DFT results

K6O2S [P-31m], at 3 GPa
functional: HSE06
dilatation ΔV/V: -12.88 %

cubic Cs2CaMgF6 [Fm-3m, No. 225]
functional: HSE06
calculated band gap: 9.48 eV

monoclinic YHTeSe [Pm, No. 6]
functional: GLLB-SC
harmonic average of the effective mass of holes over crystal directions: 0.432 mₑ

orthorhombic Sb2Se5 [Fdd2, No. 43]
functional: rev-vdW-DF2
remark: doubtful: it includes the strain energy of another functional's geometry
E_f: 0.00 eV/atom

CaTaNbO6 [Cm]
functional: rMGGAC
remark: doubtful
harmonic average of the effective mass of holes over crystal directions: 1.467 mₑ

trigonal ordered Mo0.5W0.5Se1.5Te0.5 [P3m1, No. 156]
functional: HSE06+D3(BJ)
calculated direct gap E_g,dir: 1.851 eV

orthorhombic Sr4NiPtCu2P4 [Imm2, No. 44], biaxial ε_∥ = +2%, (001) plane
functional: r2SCAN-L
average volume per atom: 21.5 A^3/atom

zircon-type LuVO4, +2% strain along [110], no Poisson relaxation
functional: HSE06+BSE
remark: doubtful
binding energy of the lowest zero-momentum exciton: 1.102 eV
E_X (lowest bright state): 3.979 eV
RI at 589 nm (incl. excitons): 2.185

tetragonal AgO [P4_2/mmc, No. 131]
functional: PET-OMAD-S (machine-learned potential)
average volume per atom: 14.2 A^3/atom
experiment: AgO (C2/c): volume 13.33 Å³/atom (diffraction)

trigonal Mg3Sb2 [P-3m1, No. 164], under uniaxial strain of +1% in the [0001] direction
functional: r2SCAN
lowest zone-centre optic mode frequency (negative when imaginary): 76.77 cm^-1
κ_l,avg (300 K): 1.321 W/m·K
κ_ph(300 K) perpendicular to the c axis: 1.244 W/m·K
average lattice thermal conductivity of the isotopically pure crystal at 300 K: 1.332 W/m·K
experiment: unstrained Mg3Sb2 (P-3m1): thermal conductivity 1.4 W/(m K) (300 K), thermal conductivity 1.55 W/(m K) (single crystal, in the basal plane, steady state below 300 K)

monoclinic Hf3SnO8 [C2/m, No. 12]
functional: PET-OMat-S (machine-learned potential)
lowest zone-centre optic mode frequency (negative when imaginary): 82.00 cm^-1

orthorhombic AuSbS [Pmn2_1, No. 31]
functional: PBEsol
density of states within about 0.2 eV of the Fermi energy: 0.218 states/eV per atom

rhombohedral CaSb2SnO6 [R3, No. 146], +2.25% shear deformation between [1-100] and [0001]
functional: MACE-MPA-0 (machine-learned potential)
E_strained − E_unstrained: 0.270 meV per atom
τ: 0.220 GPa

HgZn4STe4 [I-4]
functional: HSE06
lattice parameter a: 9.597 Å
cell length c: 6.078 Å
ρ_calc: 5.960 g/cc
mean nearest-neighbour (NN) spacing: 2.541 Å

tetragonal Rb2CrH5 [P4/mmm, No. 123]
functional: LDA
remark: not the ground state
net magnetic moment μ: 0.38 μB/atom

half-Heusler TiCoSb, biaxial ε_∥ = +1.5%, (001) plane
functional: AM05
remark: doubtful
m_e*: 2.28 mₑ

TaAu4 [C2/m], on the lattice of VAu4
functional: PBEsol
calculated band gap: 0.00 eV

orthorhombic Co2Ni3Ru3 [Immm, No. 71]
functional: LDA
density of states within about 0.4 eV of the Fermi energy: 1.507 states/eV per atom
spin polarisation in the vicinity of the Fermi level: -5.52 %
maximum spin magnetic moment on a single atom: 1.017 μB

hexagonal InS [P6_3/mmc, No. 194]
functional: sX-LDA
average volume per atom: 25.6 A^3/atom
experiment: InS (Pnnm): volume 23.29 Å³/atom (diffraction)

tetragonal VPd2Ni [P4/mmm, No. 123]
functional: HSE06
E_f: -0.08 eV/atom

tetragonal LaOs2Al2B [P4/mmm, No. 123]
functional: r2SCAN
density of states within about 0.2 eV of the Fermi energy: 0.324 states/eV per atom
G_Hill: 109.2 GPa
E_Hill: 266.1 GPa
elastic stiffness c11: 391.1 GPa
elastic stiffness c12: 98.73 GPa
elastic stiffness c13: 57.44 GPa

tetragonal ordered Ga2SnTe0.5S0.5 [I-4, No. 82]
functional: HSEsol+SOC
harmonic average of the effective mass of holes over crystal directions: 0.111 mₑ
ΔE_mix vs. I-42d Ga2SnTe and I-42d Ga2SnS: 12.54 meV per atom

LiBiF4 [I41/amd]
functional: HSE06
calculated band gap: 6.10 eV

perovskite KZnF3 [Pm-3m, No. 221], +3% (001) biaxial strain, out-of-plane dimension fixed
functional: G0W0+BSE
binding energy of the lowest zero-momentum exciton: 1.139 eV
E_X (lowest bright state): 8.053 eV
RI at 589 nm (incl. excitons): 1.504
experiment: unstrained KZnF3 (Pm-3m): refractive index 1.53 (at 589 nm)